TaMoSe4, sheet
functional: DFT (PBEsol)
calculated largest gap near E<sub>F</sub>: 1.123 eV
calculated E<sub>LUMO</sub> − E<sub>HOMO</sub>: 0.188 eV

MgCd<sub>3</sub>ZnTe<sub>5</sub> [Cm], neutral Zn<sub>Cd</sub> (site 1 of 3), 30-atom cell
functional: PBE0@PBE
calculated largest gap near E<sub>F</sub>: 2.312 eV
calculated E<sub>LUMO</sub> − E<sub>HOMO</sub>: 2.312 eV

CaV<sub>2</sub>O<sub>5</sub> [P2<sub>1</sub>/m], Ba<sub>Ca</sub>, 1 in 4
functional: GW (G0W0 from r2SCAN)
remark: doubtful
calculated largest gap near E<sub>F</sub>: 2.545 eV

Ni<sub>3</sub>Se<sub>4</sub>O<sub>10</sub>Cl<sub>2</sub> [C2/m], neutral V<sub>O</sub> (site 1 of 3), 38-atom cell
functional: hybrid DFT (HSE06)
remark: not the ground state
calculated largest gap near E<sub>F</sub>: 2.879 eV
calculated E<sub>LUMO</sub> − E<sub>HOMO</sub>: 2.879 eV
net magnetic moment of the simulation cell (spin only): 12 μ_B
largest on-site spin moment: 1.747 μ_B

Mg<sub>3</sub>Cd<sub>2</sub>ZnSe<sub>6</sub> [P3m1], Bi<sub>Se</sub> (next to 1 Mg and 3 Zn), 1 in 24
functional: hybrid DFT (HSE06)
remark: doubtful: a missing or small moment may come from starting with too little spin, or none
calculated largest gap near E<sub>F</sub>: 1.257 eV
calculated E<sub>LUMO</sub> − E<sub>HOMO</sub>: 0.000 eV
net magnetic moment of the simulation cell (spin only): 0.000 μ_B
largest on-site spin moment: 0.000 μ_B

In<sub>3</sub>Ga<sub>2</sub>Al<sub>2</sub>P<sub>7</sub> [R3m]
functional: hybrid DFT (HSE06)
calculated largest gap near E<sub>F</sub>: 1.785 eV
calculated E<sub>LUMO</sub> − E<sub>HOMO</sub>: 1.785 eV

Ga<sub>3</sub>AlP<sub>3</sub>As [Pmm2], Zn<sub>Al</sub>, 1 in 4
functional: revTPSS
calculated largest gap near E<sub>F</sub>: 1.262 eV
calculated E<sub>LUMO</sub> − E<sub>HOMO</sub>: 0.000 eV

Ga<sub>4</sub>P<sub>2</sub>AsSb [P-4m2], neutral As<sub>P</sub>, 32-atom cell
functional: DFT (r2SCAN)
calculated largest gap near E<sub>F</sub>: 0.870 eV
calculated E<sub>LUMO</sub> − E<sub>HOMO</sub>: 0.870 eV

Sc<sub>4</sub>N<sub>2</sub>Te<sub>3</sub> [Pnma]
functional: GW (G0W0 from r2SCAN)
calculated largest gap near E<sub>F</sub>: 2.156 eV
calculated E<sub>LUMO</sub> − E<sub>HOMO</sub>: 2.156 eV

In2Al5P2As5 [R3m]
functional: DFT (LDA)
calculated largest gap near E<sub>F</sub>: 0.760 eV
calculated E<sub>LUMO</sub> − E<sub>HOMO</sub>: 0.760 eV

Sr3SSe2 [Immm], neutral Se vacancy, 30-atom cell
functional: B3LYP
calculated largest gap near E<sub>F</sub>: 2.135 eV
calculated E<sub>LUMO</sub> − E<sub>HOMO</sub>: 1.379 eV
net magnetic moment of the simulation cell (spin only): 0.000 μ_B
largest on-site spin moment: 0.000 μ_B

BiIn2SbTe6, neutral Te vacancy (site 1 of 6) in a sheet, 20-atom cell
functional: DFT (r2SCAN)
calculated largest gap near E<sub>F</sub>: 0.857 eV
calculated E<sub>LUMO</sub> − E<sub>HOMO</sub>: 0.857 eV

KAg<sub>3</sub>CdC<sub>6</sub>N<sub>6</sub> [P312], neutral V<sub>Ag</sub>, 34-atom cell
functional: HSEsol
calculated largest gap near E<sub>F</sub>: 2.428 eV
calculated E<sub>LUMO</sub> − E<sub>HOMO</sub>: 0.735 eV
net magnetic moment of the simulation cell (spin only): 1 μ_B
largest on-site spin moment: 0.210 μ_B

Sb<sub>2</sub>Se<sub>3</sub> [P2<sub>1</sub>/m], Br<sub>Se</sub> (site 3 of 3), 1 in 24
functional: DFT (r2SCAN)
remark: doubtful: the cells may differ in a second way, such as a distortion that only some of them made, so their differences needn't come from the stated change
calculated largest gap near E<sub>F</sub>: 0.723 eV
lab value: undoped Sb2Se3 (orthorhombic, Pnma): band gap = 1.2 eV

2H-WSe<sub>2</sub>, Si<sub>W</sub>, 1 in 8
functional: HSE06+D3(BJ)
calculated largest gap near E<sub>F</sub>: 0.624 eV
calculated E<sub>LUMO</sub> − E<sub>HOMO</sub>: 0.000 eV
lab value: undoped WSe2 (P63/mmc): band gap = 1.2 eV (indirect)

ZrSiO4 [I41/amd], C substituting for Si, 25% C
functional: hybrid DFT (HSE06)
calculated largest gap near E<sub>F</sub>: 5.997 eV
calculated E<sub>LUMO</sub> − E<sub>HOMO</sub>: 5.997 eV
lab value: undoped ZrSiO4 (body-centred tetragonal, I41/amd): band gap = 6.5 eV (approximate)

corundum-type Ga<sub>2</sub>O<sub>3</sub>, vanadium at the gallium position, 1 in 16
functional: DD-r2SCANH
remark: doubtful
calculated largest gap near E<sub>F</sub>: 4.460 eV
lab value: undoped Ga2O3 (α, corundum, R-3c): band gap = 5.1 eV

M-type GdTaO<sub>4</sub>
functional: hybrid DFT (HSE06)
calculated largest gap near E<sub>F</sub>: 5.526 eV
calculated E<sub>LUMO</sub> − E<sub>HOMO</sub>: 5.526 eV
largest on-site spin moment: 6.843 μ_B

SrTaNO<sub>2</sub> [Pm], neutral V<sub>Ta</sub> (next to 3 N and 3 O), 30-atom cell
functional: DFT (r2SCAN)
calculated largest gap near E<sub>F</sub>: 0.757 eV
calculated E<sub>LUMO</sub> − E<sub>HOMO</sub>: 0.757 eV
lab value: undoped SrTaNO2 (perovskite, I4/mcm): optical gap = 2.1 eV (powder, from absorption onset wavelength, diffuse reflectance)

BaZnCO3F2 [P63/m], B substituting for C, 16.7% B
functional: evGW@r2SCAN
calculated largest gap near E<sub>F</sub>: 5.080 eV
calculated E<sub>LUMO</sub> − E<sub>HOMO</sub>: 3.659 eV

Tl<sub>2</sub>AlF<sub>5</sub> [Cmcm], Cd<sub>Tl</sub>, 1 in 8
functional: RS-DDH
remark: doubtful
calculated largest gap near E<sub>F</sub>: 3.300 eV

Cd<sub>6</sub>SeTe<sub>5</sub> [P3m1], neutral Se<sub>Te</sub> (site 1 of 5), 36-atom cell
functional: hybrid DFT (HSE06)
calculated largest gap near E<sub>F</sub>: 1.233 eV
calculated E<sub>LUMO</sub> − E<sub>HOMO</sub>: 1.233 eV

CaF<sub>2</sub> [Fm-3m]
functional: DFT (r2SCAN)
calculated largest gap near E<sub>F</sub>: 8.082 eV
calculated E<sub>LUMO</sub> − E<sub>HOMO</sub>: 8.082 eV
lab value: optical gap = 11.2 eV (VUV reflectance)

AgPbSeF [P4/nmm], neutral V<sub>Se</sub>, 32-atom cell
functional: hybrid DFT (HSE06)
calculated largest gap near E<sub>F</sub>: 1.158 eV
calculated E<sub>LUMO</sub> − E<sub>HOMO</sub>: 1.158 eV

K<sub>3</sub>PdH<sub>5</sub> [P4/mbm]
functional: r2SCAN0
calculated largest gap near E<sub>F</sub>: 5.088 eV
calculated E<sub>LUMO</sub> − E<sub>HOMO</sub>: 5.088 eV

α-MoO3 [Pnma], Fe substituting for Mo, 25% Fe
functional: r2SCAN+rVV10
calculated largest gap near E<sub>F</sub>: 0.272 eV
calculated E<sub>LUMO</sub> − E<sub>HOMO</sub>: 0.000 eV
lab value: undoped MoO3 (orthorhombic layered, Pnma): band gap = 3.0 eV

MgZn<sub>2</sub>O<sub>3</sub> [Pm]
functional: hybrid DFT (HSE06)
calculated largest gap near E<sub>F</sub>: 3.122 eV
calculated E<sub>LUMO</sub> − E<sub>HOMO</sub>: 3.122 eV
lab value: MgZn2O3 (alloy, P63mc): band gap = 3.99 eV (film, optical transmission)

SrY<sub>2</sub>Te<sub>4</sub> [Cmcm], Bi<sub>Te</sub> (next to 4 Y), 1 in 16
functional: CAM-B3LYP
remark: doubtful: a hybrid seldom loses a moment, so this one has probably kept a false state from its start
calculated largest gap near E<sub>F</sub>: 1.270 eV
calculated E<sub>LUMO</sub> − E<sub>HOMO</sub>: 0.000 eV
net magnetic moment of the simulation cell (spin only): 0.000 μ_B
largest on-site spin moment: 0.000 μ_B

NaAgF2 [P63/mmc]
functional: DD-PBE0
calculated largest gap near E<sub>F</sub>: 5.210 eV
calculated E<sub>LUMO</sub> − E<sub>HOMO</sub>: 5.210 eV

CaCrF<sub>5</sub> [C2/m]
functional: hybrid DFT (HSE06)
calculated largest gap near E<sub>F</sub>: 5.281 eV
calculated E<sub>LUMO</sub> − E<sub>HOMO</sub>: 5.281 eV
largest on-site spin moment: 2.852 μ_B

Ge<sub>2</sub>PtSe<sub>2</sub>Te<sub>2</sub>, Bi<sub>Ge</sub> in a sheet, 1 in 10
functional: DFT (r2SCAN)
calculated largest gap near E<sub>F</sub>: 0.536 eV
calculated E<sub>LUMO</sub> − E<sub>HOMO</sub>: 0.000 eV

CsNaPbF<sub>6</sub> [P312], neutral V<sub>F</sub>, 27-atom cell
functional: GW (G0W0 from r2SCAN)
remark: doubtful
calculated largest gap near E<sub>F</sub>: 3.968 eV